Simulation summary

| Compound | Space group | Case | Method | Remark | Result | observed |
|---|---|---|---|---|---|---|
| ordered Sc0.75Al0.25N | No. 12 | (010) surface plane, 7.7 Å slab | PBEsol | - | theoretical Eg^dir 0.574 eV | - |
| indium phosphide | - | (110) surface plane, 8.4 Å slab | HSEsol | - | theoretical Eg^dir 1.897 eV | bulk InP (zinc-blende, F-43m): band gap 1.29 eV |
| Co3IrRu | No. 107 | (110) surface plane, 5.5 Å slab | PBEsol | - | γ_surf 3.09 J m⁻² | - |
| ordered Ge2.5Si0.5N4 | No. 82 | point defect In_Ge (site 2 of 2), 1 of 10 replaced | mBJ | - | theoretical max. energy gap near EF 1.561 eV; theoretical HOMO-LUMO gap 1.192 eV | - |
| niobium phosphide | No. 109 | (110) surface plane, 5.9 Å slab | r²SCAN | - | vacuum work function 3.83 eV | - |
| SnSi2O6 | No. 15 | (001) surface plane, 10.2 Å slab | PBEsol | - | IP 7.31 eV | - |
| GdSc2InO6 | P-3m1 | - | B3LYP | - | highest spin moment of any atom 6.793 μ_B | - |
| ordered Cd0.2Zn0.8Se | No. 8 | point defect Vac_Se^0 (site 3 of 5), periodic cell with 30 atoms | HSE06@PBE | - | theoretical max. energy gap near EF 1.950 eV; theoretical HOMO-LUMO gap 1.950 eV | Cd0.2Zn0.8Se (alloy, zincblende, F-43m): band gap 2.37 eV (film, 300 K, spectroscopic ellipsometry) |
| lanthanum nickel carbide | No. 38 | (010) surface plane, 9.1 Å slab | vdW-DF-cx | - | vacuum work function 3.12 eV | - |
| IrRu | No. 166 | (11-20) surface plane, 9.5 Å slab | PBE | - | DOS within ~0.2 eV of EF 1.300 states/eV per atom | - |
| ZrHfCs4I12 | No. 166 | point defect Vac_I^0 (next to 1 Zr), periodic cell with 36 atoms | PBEsol | - | mean outward NN displacement Δr around the defect 0.383 Å; largest host-atom relaxation distance 0.419 Å | - |
| MgO | F-43m | (110) surface, 11.2 Å film | HSE06@PBE | - | IP 6.86 eV | MgO (Fm-3m): ionisation energy 6.7 eV (MIES) |
| lithium hydrosulfide | No. 40 | point defect Vac_Li^0, 48-atom supercell, elemental reference states | PBE | doubtful: it includes the strain energy of another functional's geometry | E_f 3.65 eV | - |
| AlInO3 | No. 12 | (100) surface plane, 6.3 Å slab | PBEsol | - | γ_surf 0.47 J m⁻² | - |
| Mo4SeS3Te4 | - | sheet | PBEsol | doubtful | IP 5.82 eV | - |
| Al4NiCo2Pt | No. 123 | - | PBE | - | heat of formation -0.69 eV per atom | - |
| ordered SnS1.5Se0.5 | No. 6 | freestanding sheet, 4-layer-thick film | LDA | - | theoretical Eg^dir 0.717 eV | - |
| ordered GeS0.5Se0.5 | No. 26 | freestanding sheet, 2-layer-thick film | HSE06@PBE | - | theoretical E_gap 1.68 eV | bulk GeS0.5Se0.5 (alloy, Pnma): band gap 1.28 eV (optical absorption) |
| C54 titanium digermanide | No. 70 | (100) surface plane, 6.2 Å slab | rev-vdW-DF2 | - | DOS within ~0.2 eV of EF 0.878 states/eV per atom | - |
| tungsten phosphide | No. 186 | (10-10) surface plane, 10.4 Å slab | WC | - | vacuum work function 4.84 eV | - |
| SnZnMgSiO6 | No. 146 | - | PBE+D3(BJ) | doubtful: it includes the strain energy of another functional's geometry | heat of formation -2.15 eV per atom | - |
| sulvanite-type Cu3TaS4 | P-43m | - | r²SCAN | - | low-frequency dielectric constant 6.1 | - |
| lithium boron nitride | No. 136 | point defect Ge_B, 1 of 4 replaced | HSEsol | - | theoretical max. energy gap near EF 1.141 eV; theoretical HOMO-LUMO gap 0.000 eV | - |
| β-indium monoselenide | No. 194 | freestanding sheet, 2-layer-thick film | r2SCAN+D3(BJ)-ATM+SOC | - | energy of cleavage 0.22 J m⁻² | - |